Benchmark for C4H14Cl2N2 (P21/c)

Volume
- calculated, r²SCAN+rVV10: 8.96 Å³/atom
- experiment: 9.25 Å³/atom (100 K, diffraction)